Benchmark for kiddcreekite (Cu6SnWS8)

Lattice constant a: calculated: r2SCAN meta-GGA 10.81 Å | experiment: 10.856 Å (kiddcreekite, X-ray diffraction); 10.818 Å (polycrystal, micro X-ray diffraction)
Density: calculated: r2SCAN meta-GGA 4.95 g/cm³ | experiment: 4.88 g/cm³ (kiddcreekite, cubic, X-ray density); 4.934 g/cm³ (kiddcreekite, cubic, calculated from X-ray cell)